Computed values

At the DFT (r2SCAN) level, Na2MgZrSe4 in P2/m (+1% biaxial strain in the (010) plane) shows a unit-cell parameter a of 6.888 Å, a b of 3.917 Å, a c lattice constant of 7.308 Å, a mass per unit volume of 4.233 g/cm3, a mean NN distance of 2.781 Å and a shortest bond length from Se to its first coordination sphere of 2.701 Å.
According to SCAN+rVV10, TiNbAu in P4/nmm has an E_form of -0.43 eV per atom.
As measured, WB2 (P63/mmc) has a band gap of 0 eV (metallic, no gap). At the hybrid DFT (HSE06) level, WB2 in Pmmn shows a calculated bandgap of 0.00 eV.
At the r²SCAN-L level, Cs2InScS4 in P-3m1 shows a volume per atom of 26.3 Å³ per atom.
At the DFT (PBEsol) level, Pt7Sn in Fm-3m shows a DOS near EF (about ±0.2 eV) of 1.096 states/eV per atom, a VRH shear modulus G of 59.27 GPa, a VRH Young's modulus of 165.1 GPa, an elastic stiffness constant C11 of 321.6 GPa, an elastic stiffness constant C12 of 224.5 GPa and an elastic stiffness constant C44 of 67.74 GPa.
According to N12, IrAuCu2 in R3m has an E_form of 0.13 eV per atom.
According to v2-sregTM, Hf2Mo in Cmcm (+2% uniaxial strain along [010], other dimensions held) has a DOS near EF (about ±0.2 eV) of 1.152 states/eV per atom.
According to hybrid DFT (HSE06), Ca2InGaN2 in P4mm (at 6 GPa) (remark: without LO-TO splitting) has a highest Γ-point phonon frequency of 748 cm^-1.
At the hybrid DFT (HSE06) level, AlGa in Cm (remark: doubtful: the cell and its end members may not have kept one structure) shows a ΔE_mix vs. R-3m Ga and R-3m Al of -29.70 meV per atom.
At the DFT (r2SCAN) level, ordered Mg0.5Hg0.5S in R3m shows a unit-cell parameter a of 4.107 Å, a c lattice constant of 19.95 Å, a mass per unit volume of 4.939 g/cm3, a mean NN distance of 2.480 Å, a shortest bond length from Hg to its first coordination sphere of 2.554 Å and a maximum distance from Hg to its first-shell neighbors of 2.562 Å.
Experimentally, CdO (Fm-3m) has a volume of 12.94 Å³/atom (diffraction). At the r²SCAN+D3(BJ) level, CdO in P3m1 shows a volume per atom of 16.1 Å³ per atom.
At the DFT (LDA) level, scheelite ZrGeO4 (+1.6% biaxial strain in the (100) plane) shows a wavenumber of the lowest-lying optical phonon at the Brillouin zone centre (negative if imaginary) of 167.0 cm^-1.